monoclinic Rb2HOBr [P2_1/m, #11], (0 1 0) surface, 6.6 Å thick film by HISS → computed band-gap energy 4.90 eV
cubic NaPt3O4 [Pm-3n, #223], Sn-for-Pt substitution, substitution level 1/12 by PBEsol → substitutional energy -1.93 eV
monoclinic Ba4Hg2As3P [Cm, #8] by PBEsol → E_form -0.92 eV/atom
fluorite-type PtAl2 [Fm-3m, #225], (3 1 1) surface, 7.1 Å thick film by BEEF-vdW → average DOS within approximately ±0.2 eV of the Fermi level 0.531 states/eV per atom
tetragonal Co2Ni3Si10 [I4/mmm, #139], Sb-for-Si substitution (site 3 of 3), 5% Sb substitution by r2SCAN+rVV10+SOC → average DOS within approximately ±0.4 eV of the Fermi level 0.170 states/eV per atom
tetragonal W2MnB2 [P4/mbm, #127], neutral interstitial O, 30-atom supercell by HSE06 (remark: not the ground state; doubtful: the result may have an error that comes from the set-up or the analysis) → largest local spin magnetic moment μ_spin 3.246 μ_B
orthorhombic Sr2HfS4 [Pbam, #55] by PET-MAD-S 1.6 (machine-learned potential) → arithmetic mean of the Voigt and Reuss shear moduli 30.42 GPa, isotropic Young's modulus in the Voigt–Reuss–Hill (VRH) scheme 77.80 GPa, ν_VRH 0.279, longitudinal wave velocity of the polycrystalline aggregate 4.660 km/s, polycrystalline transverse sound velocity 2.581 km/s, θD from elastic constants 292.6 K
WMo [P4/nmm], neutral H interstitial, 32-atom cell, W-rich by LDA (remark: doubtful: it includes the strain energy of another functional's geometry) → formation enthalpy 0.18 eV
hexagonal SmRu3B2 [P6/mmm, #191] by N12 → average DOS within approximately ±0.4 eV of the Fermi level 1.455 states/eV per atom, DOS spin polarization near EF 53.83 %, largest local spin magnetic moment μ_spin 5.365 μ_B
cubic LiScIrSb [F-43m, #216], (1 1 0) surface, 9.0 Å thick film by PBEsol → work function φ 2.79 eV
ZnCN2 [I-42d] by M06-2X → computed band-gap energy 7.06 eV; vs measured: band gap = 4.32 eV (indirect gap)
rhombohedral HfTaC2 [R-3m, #166], neutral interstitial H, 28-atom supercell by LDA → average DOS within approximately ±0.4 eV of the Fermi level 0.270 states/eV per atom
trigonal InGa3Te3S [P3m1, #156], neutral Ga vacancy (site 2 of 3), 32-atom host supercell, chemical potentials taken from the elemental phases by MACE-MPA-0+D3(BJ) (machine-learned potential) (remark: doubtful) → formation enthalpy 1.80 eV
orthorhombic Mg3Sn5O8 [Cmm2, #35], atomically thin sheet, 2-layer stack by rev-vdW-DF2 (remark: doubtful) → VBM depth below vacuum 4.89 eV
MnGa2S3Te [P1], Ti substituting for Ga (site 1 of 2), 1 in 10 by PBEsol → substitutional energy -0.64 eV
PtPdAgAl [P4mm], Ge substituting for Al, 1 in 8 by PBEsol → substitutional energy 1.44 eV
monoclinic Hg3ZrS2Cl6 [P2_1/c, #14] by PBEsol → lattice constant a 6.736 angstrom, b 7.481 angstrom, lattice parameter c 12.92 angstrom, β (conventional cell) 90.31 °; vs measured: a = 6.622, c = 12.908 Å (diffraction, on the paper's own axes)
In4AlP2Sb3 [C2], (100) surface, 19.5 Å film by HSE06 → computed minimum direct band gap 1.428 eV
monoclinic SrPbHf2O6 [Cm, #8] by SevenNet-l3i5 (machine-learned potential) → arithmetic mean of the Voigt and Reuss shear moduli 48.13 GPa, isotropic Young's modulus in the Voigt–Reuss–Hill (VRH) scheme 124.6 GPa, highest phonon frequency at q = 0 for the cell used in the calculation 691.4 cm-1, ΔH_mix relative to PbHfO3 (Ima2) and SrHfO3 (Ima2) 9.251 meV/atom, ν_VRH 0.295, longitudinal wave velocity of the polycrystalline aggregate 4.549 km/s
orthorhombic TaPt2Pd [Pmmn, #59], Hf-for-Ta substitution, substitution level 1/8 by r2SCAN → average DOS within approximately ±0.4 eV of the Fermi level 0.435 states/eV per atom
Cr3Si-type V3Pt, Hf-for-vanadium substitution, 16.7% Hf substitution by r2SCAN → average DOS within approximately ±0.4 eV of the Fermi level 1.072 states/eV per atom
tetragonal Ba2Zn3In4Sn [P-4m2, #115], neutral In vacancy (site 1 of 3), 30-atom supercell by PBEsol → average DOS within approximately ±0.4 eV of the Fermi level 0.397 states/eV per atom
triclinic Sn2HgBi2 [P-1, #2], (0 0 1) surface, 17.2 Å thick film by HSE12 → computed band-gap energy 0.00 eV
trigonal TiMoSe3Te [P3m1, #156], As-for-Se substitution (site 2 of 3), substitution level 1/12 by rVV10 → average DOS within approximately ±0.4 eV of the Fermi level 0.543 states/eV per atom